Simulation summary

Q: What does r²SCAN give for La₄OsBr₄ in #15?
A: The volume is 33.9 Å^3/atom.

Q: What does r²SCAN give for TlAgHgTe₂ in #62?
A: The volume is 30.9 Å^3/atom.

Task: estimate the r²SCAN+rVV10 result for BiScSe₂ in #166.
Answer: volume 27.2 Å^3/atom

Q: What does r²SCAN give for SrThO₃ in #161?
A: The volume is 17.4 Å^3/atom.

Q: What does r²SCAN give for BaCeO₃ in #74?
A: The volume is 17.2 Å^3/atom.
As measured, BaCeO3 (Pnma) has a volume of 17.11 Å³/atom (diffraction).

Task: estimate the vdW-DF-cx result for NbS₂ICl in #2.
Answer: volume 24.7 Å^3/atom

Task: estimate the rev-vdW-DF2 result for BaCu2P2 in I4/mmm.
Answer: volume 17.9 Å^3/atom

Q: What does r²SCAN give for LuGaGeO5 in Pbam?
A: The volume is 10.7 Å^3/atom.

Q: What does r²SCAN+rVV10 give for AuBr₂Cl in #140?
A: The volume is 29.6 Å^3/atom.

Q: What does r²SCAN give for Sr₃CaSi₂S₈ in #1?
A: The volume is 24.3 Å^3/atom.

Task: estimate the r²SCAN+rVV10 result for SrLaHg₂As₃ in #11.
Answer: volume 26.8 Å^3/atom

Q: What does GGA-PBE give for TiMoB₂ in #26?
A: The volume is 10.4 Å^3/atom.

Q: What does r²SCAN+rVV10 give for Bi₃GaSe₆ in #141?
A: The volume is 29.5 Å^3/atom.

Task: estimate the r²SCAN result for LiMg₄Sb₂As in #166.
Answer: volume 23.8 Å^3/atom

Task: estimate the r²SCAN result for Li3YBi2 in P-3m1.
Answer: volume 22.7 Å^3/atom

Q: What does GGA-PBE give for MS2-LiB in P63/mmc?
A: The volume is 11.3 Å^3/atom.

Task: estimate the r²SCAN result for Pd₄ZnAl₃ in #123.
Answer: volume 14.1 Å^3/atom

Task: estimate the r²SCAN result for TlAsTe₂ in #9.
Answer: volume 35.3 Å^3/atom

Task: estimate the r²SCAN+rVV10 result for triclinic Mg₂B₂O₅.
Answer: volume 9.4 Å^3/atom
In the lab, it shows a volume of 9.57 Å³/atom (diffraction).

Q: What does r²SCAN give for Sc₂Sn₇ in #71?
A: The volume is 25.2 Å^3/atom.

Task: estimate the vdW-DF-cx result for In2TaS2 in R-3m.
Answer: volume 21.6 Å^3/atom

Task: estimate the r²SCAN+rVV10 result for alpha-GeSe.
Answer: volume 23.3 Å^3/atom
When GeSe (Pnma) is measured, the volume is 22.91 Å³/atom (diffraction).

Q: What does HSE06+D3 give for NaSrSb in #62?
A: The volume is 29.6 Å^3/atom.

Task: estimate the r²SCAN result for AuRhS2 in C2/m.
Answer: volume 18.4 Å^3/atom

Q: What does r²SCAN give for NaBiF4 in P3?
A: The volume is 13.1 Å^3/atom.

Task: estimate the r²SCAN result for LiOs2Si in Fm-3m.
Answer: volume 12.1 Å^3/atom

Q: What does GGA-PBE give for Li₂PtSn in #216?
A: The volume is 16.1 Å^3/atom.

Task: estimate the r²SCAN result for Mg₂AsI in #166.
Answer: volume 27.0 Å^3/atom

Q: What does r²SCAN give for BS₂ in #8?
A: The volume is 22.8 Å^3/atom.
In the lab, BS2 (P21/c) shows a volume of 21.33 Å³/atom (diffraction).

Q: What does GGA-PBEsol give for Y₂NH₂ in #164?
A: The volume is 12.4 Å^3/atom.

Task: estimate the r²SCAN result for NaBi₂O₂Cl₃ in #139.
Answer: volume 20.5 Å^3/atom

Q: What does r²SCAN give for Nb₂MoCN₂ in #38?
A: The volume is 11.4 Å^3/atom.